Computed values

SevenNet-0 (machine-learned potential) run on FeCo2Ni (I-4m2) (remark: without LO-TO splitting) finished: highest Γ-point phonon frequency = 231 1/cm
HSE06+D3 run on C11H13ClN2O (P-1), +1.5% uniaxial strain along [100], other dimensions held (remark: doubtful) finished: directionally averaged hole effective mass (harmonic mean) = 5.938 m₀
r²SCAN run on MoLaO4 (I41/amd) finished: magnetic moment = 0.17 μB per atom
PET-OMAD-S (machine-learned potential) run on Hf2O3 (C2/m), -1.5% uniaxial strain along [010] finished: volume = 12.5 Å3/atom
LDA run on BeCl2 (Ibam), on the lattice of BeBr2 finished: directionally averaged hole effective mass (harmonic mean) = 3.657 m₀
r²SCAN run on CoV2 (I4/mcm) finished: density of states N(E) averaged over approximately EF ± 0.2 eV = 1.083 states/eV per atom, arithmetic mean of the Voigt and Reuss shear moduli = 64.96 GPa, VRH Young's modulus = 177.5 GPa, single-crystal elastic constant C11 = 319.4 GPa, single-crystal elastic constant C12 = 197.5 GPa, single-crystal elastic constant C13 = 142.7 GPa
PBEsol+DMFT run on IrMn3 (I4/mmm), -1.2% biaxial strain in the (001) plane finished: largest long-lived d-shell local moment in the paramagnetic state = 0.932 Bohr magnetons, largest unscreened (instantaneous) d-shell local moment = 2.243 Bohr magnetons, mass enhancement m*/m = 2.128
GGA-PBEsol run on stannite ZnCu2SiTe4 (I-42m), +1.5% uniaxial strain along [110] finished: volume = 26.3 Å3/atom
WC run on LiCaSeF (P4/nmm) finished: bulk modulus B0 = 54 GPa
WC run on CsRbBi2O5 (P1) finished: electron effective mass m* = 1.38 m₀
PBE0 run on ZnGeO3 (R-3c), on the lattice of ZnSnO3 finished: calculated Eg (direct) = 2.316 eV
r2SCAN+D3(BJ) run on C10H6Cl2N2O4 (P-1), -2% biaxial strain in the (001) plane finished: maximum distance from Cl to its first-shell neighbors = 1.720 Å
r²SCAN run on Al4PtNiIr4Mn2Hf4 (I-42m) finished: ΔHf = -0.82 eV/atom
PET-OMat-S (machine-learned potential) run on Al4Ni2CoPt (Amm2) finished: lowest zone-centre optic mode frequency (negative when imaginary) = 98.12 1/cm
r2SCAN+D3(BJ)-ATM run on Ge2H6O2S (Cmcm) finished: electron effective mass m* = 0.78 m₀
r²SCAN run on chalcopyrite-type ZnGeP2 finished: volume = 19.9 Å3/atom [experiment: volume 20.05 Å³/atom (diffraction)]
LDA run on CuBiO2 (Pma2) finished: lowest zone-centre optic mode frequency (negative when imaginary) = -155.2 1/cm
GGA-PBEsol run on high-pressure clinoenstatite (MgSiO3) (C2/c) finished: calculated Eg (direct) = 4.695 eV [experiment: MgSiO3 (enstatite, Pbca): band gap 8.8 eV (300 K, normal-incidence specular reflectance)]
mBEEF run on AlPtSr2 (R3m) finished: volume = 34.0 Å3/atom
EAM (force field) run on Ni5Fe (P4/mmm) finished: single-crystal elastic constant C44 = 165.2 GPa, Poisson's ratio from the Hill-averaged bulk and shear moduli = 0.285, longitudinal sound velocity vl (polycrystalline) = 6.346 km/s, isotropic aggregate VS = 3.478 km/s, elastic Debye temperature θD = 524.1 K
BLYP run on TiCs2Cl2Br4 (I4/mmm) finished: calculated Eg (direct) = 1.451 eV
sX-LDA run on C26H8F4N4S2 (P21/c) finished: calculated band gap = 0.47 eV
GGA-PBEsol run on Hf2OCl5 (I4/mmm) finished: density of states N(E) averaged over approximately EF ± 0.2 eV = 0.309 states/eV per atom
GGA-PBEsol run on Ru5V (Cmmm) finished: volume = 13.3 Å3/atom
PET-OMat-S (machine-learned potential) run on Pt10Mn (C2/m) finished: ΔHf = -0.14 eV/atom
rVV10 run on C16H8Br2N2O2 (P21/c) (remark: doubtful) finished: electron effective mass m* = 6.81 m₀
v2-sregTM run on AlPdGd (Pnma) finished: magnetic moment = 2.41 μB per atom
r²SCAN run on CoAl2Si2 (C2/m) finished: volume = 13.9 Å3/atom
HSE run on Sc3As2Se (C2/m), C2/m order (remark: doubtful: it includes the strain energy of another functional's geometry) finished: ΔE relative to the Immm configuration = 0.443 meV per atom
r2SCAN+D3(BJ) run on Ge4H11NO2Te (Pmn21) finished: directionally averaged hole effective mass (harmonic mean) = 2.362 m₀
EDIP (force field) run on 27H-SiC, +1% uniaxial strain along [11-20] finished: strain energy = 1.213 meV per atom, longitudinal stress in uniaxial tension (+) or compression (−) = 3.732 GPa
HSE06+D3 run on C4H16B5NO11 (P1), +0.75% biaxial strain in the (001) plane (remark: doubtful) finished: directionally averaged hole effective mass (harmonic mean) = 8.113 m₀